Computed values

Q: What does r2SCAN+D4+SOC give for Rb6BiAs (P4/mmm) (at 1.5 GPa) (remark: doubtful)?
A: The hole effective mass (harmonic mean over directions) is 0.462 m_0.

Task: estimate the MACE-MPA-0 (machine-learned potential) result for Ga4Al3As6P (I-4m2).
Answer: volume 23.1 A^3/atom

Q: What does PBEsol give for V3S4 (C2/m)?
A: The density of states within about 0.2 eV of the Fermi energy is 0.524 states/eV per atom, the spin polarization near E_F is 6.71 % and the largest single-site spin moment (m_max) is 1.434 μ_B.

Task: estimate the PBE result for a nanosheet of MoS2 (+1% uniaxial strain along a shortest lattice vector).
Answer: mean nearest-neighbour distance 2.409 angstrom, vertical height h between the lowest and highest atoms 3.118 angstrom, min. S–1NN distance 2.409 angstrom, distance from sulfur to the furthest atom in its first coordination sphere 2.418 angstrom and lateral strain ε_lat (in-plane) -0.247 %

Task: estimate the vdW-DF-cx result for MgCl2 (P63/mmc).
Answer: calculated energy gap 3.44 eV
As measured, MgCl2 (R-3m) has a band gap of 9.2 eV.

Task: estimate the LDA result for InAlO3 (R-3c).
Answer: calculated lowest direct band-gap energy E_dir 2.100 eV

Q: What does HSE06@PBE give for wurtzite BeTe (P63mc) (-0.75% biaxial strain in the (0001) plane)?
A: The calculated lowest direct band-gap energy E_dir is 3.674 eV.
In the lab, unstrained BeTe (zinc blende, F-43m) shows a smallest direct gap of 4.1 eV (300 K, optical reflection).

Q: What does PBE+D3(BJ) give for TaW3S2Se6 (Pm) (+0.75% uniaxial strain along [001])?
A: The lattice constant a is 5.686 angstrom, the b lattice parameter is 3.280 angstrom, the c is 12.61 angstrom, the D_calc is 8.972 g/cm^3, the mean nearest-neighbour distance is 2.502 angstrom and the min. S–1NN distance is 2.426 angstrom.

Q: What does SevenNet-0+D3(BJ) (machine-learned potential) give for SnSiO4 (C2) (remark: without LO-TO splitting)?
A: The highest phonon wavenumber at q = 0 (without LO–TO splitting) is 1127 cm-1.

Q: What does PET-OMat-S (machine-learned potential) give for TaRuN2 (P-6m2)?
A: The min. optical phonon freq. at Γ (imag. as negative) is -170.6 cm-1.

Task: estimate the WC result for HfTa2C3 (P-3m1).
Answer: density of states within about 0.2 eV of the Fermi energy 0.273 states/eV per atom

Task: estimate the AM05 result for BaZnSe2 (P3m1).
Answer: volume 33.4 A^3/atom

Q: What does PBE give for CrVO4-type PVO4 (-1.2% uniaxial strain along [100]) (remark: not the ground state)?
A: The lattice constant a is 5.197 angstrom, the b lattice parameter is 7.930 angstrom, the c is 6.457 angstrom, the D_calc is 3.642 g/cm^3, the mean nearest-neighbour distance is 1.614 angstrom and the min. V–1NN distance is 1.932 angstrom.
In experiments on PVO4 (Cmcm), a = 5.232, b = 7.774, c = 6.285 Å (X-ray diffraction, on the paper's own axes).

Q: What does LDA give for Pb2SnTiO6 (Fm-3m)?
A: The effective mass of electrons is 0.27 m_0.

Q: What does LDA give for Zr2Ni (I4/mcm) (+2.4% biaxial strain in the (001) plane, other dimensions held)?
A: The mean nearest-neighbour distance is 2.684 angstrom, the min. Zr–1NN distance is 2.753 angstrom and the distance from zirconium to the furthest atom in its first coordination sphere is 3.452 angstrom.

Q: What does HSE06 give for KScCd2F8 (Cm) (+1.5% uniaxial strain along [010])?
A: The calculated energy gap is 5.66 eV.